At the HSE06@PBE level, MgSnZn2O4 (P-42m) (-1.6% uniaxial strain along [001]) (remark: doubtful: the step to a band edge, which was taken from another method's bands, may not hold here) shows a theoretical bandgap of 1.48 eV.
According to HSE06@PBE, SnCdO2 (P4mm, No. 99) has a theoretical bandgap of 1.02 eV.
According to rev-vdW-DF2, CdAgCu (Imma) has an electronic DOS in a window of about ±0.2 eV centered on the Fermi energy of 0.337 states/eV per atom.
At the rSCAN level, alpha-quartz silicon dioxide (P3_121, No. 152) (remark: doubtful: it includes the strain energy of another functional's geometry) shows a formation energy per atom of -3.07 eV/atom. When SiO2 (P3121) is measured, the formation enthalpy is -3.15 eV/atom (α-quartz, 298 K).
According to EAM (force field), Fe2CoPd2 (I4mm, No. 107) has a volume of 12.7 Å³/atom.
According to GGA-PBEsol, GaTaO4 (P1) (remark: doubtful: it includes the strain energy of another functional's geometry) has a formation energy per atom of -2.29 eV/atom.
At the HSE level, a sheet of VCrCl6 (-0.5% uniaxial strain in its plane, at right angles to a shortest lattice vector) shows a largest on-site spin moment of 2.952 μB.
According to GGA-PBE, NaLiMo2O4 (C2/m, No. 12) (+1.6% biaxial strain in the (100) plane, other dimensions held) (remark: doubtful) has an electronic DOS in a window of about ±0.2 eV centered on the Fermi energy of 0.121 states/eV per atom.
At the HSE06@PBE level, orthorhombic tin(II) sulfide (Pnma, No. 62) (-1.2% biaxial strain in the (100) plane) shows a theoretical lowest direct band-gap energy E_dir of 1.424 eV. Measurements on unstrained SnS (alpha-SnS, orthorhombic Pnma) find a smallest direct gap of 1.3 eV (single crystal, 300 K, spectroscopic ellipsometry).
At the r²SCAN level, PbSnTe2 (P4/mmm, No. 123) shows a length of lattice vector a of 4.567 Å, a c lattice constant of 6.459 Å, a ρ_calc of 7.163 g cm⁻³, an avg. NN distance r_NN of 3.229 Å, a minimum first-shell distance around Pb of 3.229 Å and a longest Pb–X distance (X = first-shell neighbor) of 3.229 Å.
According to SevenNet-0 (machine-learned potential), PdNiGe2 (P21/c) has a bulk modulus K of 117 GPa.
According to GGA-PBEsol, ordered Sc0.8In0.2N (C2/m, No. 12) (-0.5% uniaxial strain along [010]) has a hole conductivity effective mass (directional harmonic mean) of 0.522 m_0, an E(ε) − E(0) of 0.333 meV atom⁻¹ and an applied uniaxial stress (σ > 0 for tension) of -1.885 GPa.
At the PET-OMAD-S (machine-learned potential) level, tetragonal BTO shows a volume of 12.7 Å³/atom. In the lab, it shows a volume of 12.85 Å³/atom (diffraction).
According to PET-MAD-S 1.6 (machine-learned potential), epsilon-cobalt monosilicide has a modulus of rigidity (Hill average) of 120.1 GPa, a Young's modulus (Voigt–Reuss–Hill average) of 303.2 GPa, a second-order elastic constant C11 of 369.4 GPa, a second-order elastic constant C12 of 134.5 GPa, a second-order elastic constant C44 of 121.9 GPa and a Poisson's ratio (Voigt–Reuss–Hill average) of 0.263. Experiment gives it a C11 of 345.3 GPa (single crystal, 300 K), a C12 of 133.2 GPa (single crystal, 6.5 K, sound velocities) and a C44 of 115.9 GPa (single crystal, 300 K).
According to GGA-PBEsol, SnWO5 (Pm, No. 6) (-3.6% uniaxial strain along [001]) has an electron band mass of 0.57 m_0.
At the GGA-PBEsol level, B2NP (R3m, No. 160) (+2.4% uniaxial strain along [0001], other dimensions held) shows an avg. NN distance r_NN of 1.700 Å, a minimum first-shell distance around B of 1.599 Å and a longest B–X distance (X = first-shell neighbor) of 2.010 Å.
At the GGA-PBEsol level, GeSi2 (P-3m1, No. 164) shows a volume of 21.0 Å³/atom.
According to GGA-PBEsol, ThGa2 (P6/mmm) (-1.5% biaxial strain in the (0001) plane) has an electronic DOS in a window of about ±0.2 eV centered on the Fermi energy of 0.256 states/eV per atom, a Fermi velocity averaged over the Fermi surface of 4.918 10⁵ m/s, an E(ε) − E(0) of 5.871 meV atom⁻¹ and a mean in-plane stress σ_∥ (positive = tensile) of -2.970 GPa.
At the PET-MAD-S 1.6 (machine-learned potential) level, Ag6ZnSn (Pmm2) shows a volume of 17.7 Å³/atom.
According to EAM (force field), MoCo9 (P-6m2, No. 187) (+1.6% biaxial strain in the (0001) plane, other dimensions held) has an E(ε) − E(0) of 6.974 meV atom⁻¹ and a mean in-plane stress σ_∥ (positive = tensile) of 5.704 GPa.
At the PET-MAD-S 1.6 (machine-learned potential) level, Ge3SSeTe (Cm) (+2.25% shear strain between [010] and [001]) shows an E(ε) − E(0) of 1.664 meV atom⁻¹ and a τ of 0.921 GPa.
At the DFT-LDA level, AlBN2 (P-6m2) shows a theoretical bandgap of 2.39 eV.
According to HSE06@PBE, ordered In0.25Ga0.75N (P3m1, No. 156) (-3% uniaxial strain along [0001], other dimensions held) has a theoretical lowest direct band-gap energy E_dir of 2.121 eV. Measurements on In0.25Ga0.75N (alloy, wurtzite, P63mc) find a band gap of 2.71 eV (film, spectroscopic ellipsometry).
At the WC level, Ru3Al4 (Cm, No. 8) (on the lattice of Co3Al4) shows an electronic DOS in a window of about ±0.2 eV centered on the Fermi energy of 0.498 states/eV per atom.